Computed values

Crystal; Symmetry; System; experiment; Theory; Remark; Result
tetragonal ScAu4; I4/m; -; -; r2SCAN meta-GGA; -; volume 17.7 Å3/atom
orthorhombic SiGe; Imm2; -; -; evGW0@r2SCAN; -; computed direct gap Eg,dir 0.794 eV
trigonal Rh2Pt; P-3m1; in the PtPd2 lattice; -; DFT (PBEsol); doubtful; ħω_p,c 7.390 eV
Na2AcLuSe4; P2/m; -; -; r2SCAN meta-GGA; -; mean distance between the lutetium site and the 6 closest atoms 2.874 Å
orthorhombic TiWSiGe; Pmm2; -; -; PET-OMAD-S (machine-learned potential); without LO-TO splitting; highest-frequency Γ mode without LO–TO splitting 409 cm-1
monoclinic hafnium titanate; P2/c; -; -; HSE06 hybrid DFT; -; computed direct gap Eg,dir 4.526 eV
cubic Mn4ZrHf; F-43m; uniaxial strain ∥ [110]: -0.5%; -; TM; -; "density of electronic states g(E) within roughly 0.2 eV on either side of the Fermi level 0.916 states/eV per atom; spin polarization around the Fermi energy 40.48 %; highest spin magnetic moment among all atomic sites 0.996 Bohr magnetons"
rhombohedral SnZnPAs; R3m; -; -; DFT (PBEsol); -; lowest optical-branch frequency at the BZ center (negative for an imaginary mode) 52.63 cm-1
orthorhombic TaHfGe; Ima2; -; -; DFT (PBEsol); -; "density of electronic states g(E) within roughly 0.2 eV on either side of the Fermi level 0.510 states/eV per atom; Voigt–Reuss–Hill shear modulus 110.6 GPa; Young's modulus E in the Hill approximation 274.4 GPa; ħω_p (directional average) 3.957 eV; ⟨ρλ⟩ (orientational average) 14.53 10⁻¹⁶ Ω m²; Poisson's ratio (Voigt–Reuss–Hill average) 0.241"
tetragonal IrLaSiO; P4/nmm; -; -; DFT (PBEsol); -; volume 16.2 Å3/atom
InAlBi2; R3m; -; -; DFT (PBEsol); -; computed energy band gap 0.00 eV
TlIn3Br4; Cmmm; -; -; r2SCAN meta-GGA; -; computed direct gap Eg,dir 1.482 eV
trigonal GeSi2; P3m1; uniaxial strain ∥ [0001]: +2.4%; -; DFT (PBEsol); -; "E_strain 6.129 meV atom⁻¹; stress along the uniaxial loading direction (positive for tension) 3.914 GPa"
hexagonal Ca3BAsO3; P6_3/mmc; -; -; DFT-LDA; -; volume 16.2 Å3/atom
CaAl2S4; I422; -; -; r2SCAN meta-GGA; -; "single-crystal elastic constant C13 20.49 GPa; single-crystal elastic constant C33 149.8 GPa; single-crystal elastic constant C44 27.99 GPa; Poisson's ratio (Voigt–Reuss–Hill average) 0.256; longitudinal sound speed in the polycrystalline material 5.702 km s⁻¹; vt (polycrystal) 3.266 km s⁻¹"
rhombohedral PbZrCaSrO6; R3; +1.6% strain along the [1-100] axis, no transverse cell relaxation; -; MACE-MPA-0 (machine-learned potential); -; "E_strain 2.530 meV atom⁻¹; stress along the uniaxial loading direction (positive for tension) 3.428 GPa"
rhombohedral Cd2Mg3O5; R-3m; -; -; r2SCAN meta-GGA; -; "D_calc 5.802 g/cm^3; average nearest-neighbor distance ⟨dNN⟩ 2.170 Å; cell parameter a 3.102 Å; lattice parameter c 38.91 Å; mean distance between the cadmium site and the 6 closest atoms 2.338 Å"
AgNCO; P21/m; -3% uniaxial strain along [100]; unstrained AgNCO (P21/m): volume = 14.89 Å³/atom (diffraction); rVV10; -; volume 14.8 Å3/atom
tetragonal GaInCu2S4; I-4; -; -; r2SCAN meta-GGA; without LO-TO splitting; highest-frequency Γ mode without LO–TO splitting 341 cm-1
monoclinic BiYNa2O4; P2/m; -; -; DFT (PBEsol); doubtful: two programs disagree under PBEsol; static εr 37.7
rhombohedral AlZnAsS; R3m; -; -; r2SCAN+D3(BJ); doubtful: it includes the strain energy of another functional's geometry; E_form -0.82 eV atom⁻¹
monoclinic yttrium hafnate; C2/m; -; -; DFT (PBEsol); -; volume 15.9 Å3/atom
monoclinic CaH4O2BrCl; Cm; -; -; DFT (PBEsol); -; mean distance between the calcium site and the 2 closest atoms 2.291 Å
Sc4In2AlN7; R3m; -; -; r2SCAN meta-GGA; -; electron effective mass m* 0.51 m_0